Simulation summary

optB88-vdW predicts that Cd4SSeTe2 (P3m1, trigonal) (-2% uniaxial strain along [0001]) has a cell volume per atom of 31.9 Å³ per atom.
Measurements on MnO3Ti (R-3) find a volume of 10.89 Å³/atom (diffraction). PBEsol gives MnO3Ti (R3c, rhombohedral) (remark: not the ground state) a cell volume per atom of 10.5 Å³ per atom.
In experiments on AuTi3 (Pm-3n), the volume is 16.54 Å³/atom (diffraction). SCAN gives A15 AuTi3 a cell volume per atom of 16.1 Å³ per atom.
rigid-ion Morse (force field) gives Mg4MnO5 (R-3m, rhombohedral) a cell volume per atom of 9.8 Å³ per atom.
PBE predicts that Ba3HfZrSnO9 (Amm2) has a cell volume per atom of 14.8 Å³ per atom.
MACE-MPA-0 (machine-learned potential) predicts that NiSb3 (Im-3, cubic) has a cell volume per atom of 24.8 Å³ per atom.
GFN1-xTB (tight binding) gives W2MoSnS8 (P-6m2) (remark: doubtful: it relaxed to a cell whose proportions differ from the given one's by over 8%) a cell volume per atom of 17.1 Å³ per atom.
PBE predicts that O8TiVW2 (Immm, orthorhombic) (+2.4% biaxial strain in the (001) plane) (remark: not the ground state) has a cell volume per atom of 11.4 Å³ per atom.
PBE gives FeNiPt2 (P4/mmm, tetragonal) a cell volume per atom of 13.7 Å³ per atom.
PBEsol gives InLiO (P4/mmm, tetragonal) a cell volume per atom of 13.2 Å³ per atom.
GFN1-xTB (tight binding) gives AlAs3GaIn (P3m1, trigonal) a cell volume per atom of 23.6 Å³ per atom.
revPBE predicts that GeNi4Si3 (R3, rhombohedral) has a cell volume per atom of 12.2 Å³ per atom.
PBE predicts that AlAsGa3P3 (Cm, monoclinic) (+0.8% biaxial strain in the (001) plane) has a cell volume per atom of 21.7 Å³ per atom.
r²SCAN predicts that GeO8Si2Sn (Immm, orthorhombic) (-1% uniaxial strain along [100]) has a cell volume per atom of 9.2 Å³ per atom.
EAM (force field) predicts that MoWZr (Imma, orthorhombic) (+1% biaxial strain in the (001) plane) has a cell volume per atom of 18.6 Å³ per atom.
PBE predicts that AlCo2Ti (P4/mmm, tetragonal) has a cell volume per atom of 12.5 Å³ per atom.
Experimentally, Sn (I41/amd) has a volume of 27.06 Å³/atom (298 K, diffraction). PBEsol predicts that Sn (Pm-3m, cubic) has a cell volume per atom of 27.9 Å³ per atom.
r2SCAN+D3(BJ) gives Hg2O5SnSr (P3m1, trigonal) a cell volume per atom of 13.7 Å³ per atom.
As measured, NV (Fm-3m) has a volume of 8.79 Å³/atom (diffraction). PBE gives WC-type NV (P-6m2, hexagonal) a cell volume per atom of 8.6 Å³ per atom.
PBE gives AsBiHgPb (R3m, rhombohedral) a cell volume per atom of 36.9 Å³ per atom.
When unstrained AlN (P63mc) is measured, the volume is 10.43 Å³/atom (diffraction). MACE-MPA-0+D3(BJ) (machine-learned potential) gives layered hexagonal AlN (P63/mmc, hexagonal) (-2.4% uniaxial strain along [0001]) a cell volume per atom of 9.5 Å³ per atom.
PBEsol predicts that Ru3Si3VZr2 (Amm2, orthorhombic) (+4.5% uniaxial strain along [001]) has a cell volume per atom of 15.0 Å³ per atom.
PET-OMAD-S (machine-learned potential) predicts that Au3INTl (P3m1, trigonal) has a cell volume per atom of 26.4 Å³ per atom.
PBEsol gives MoN2Ti (P3m1, trigonal) a cell volume per atom of 11.7 Å³ per atom.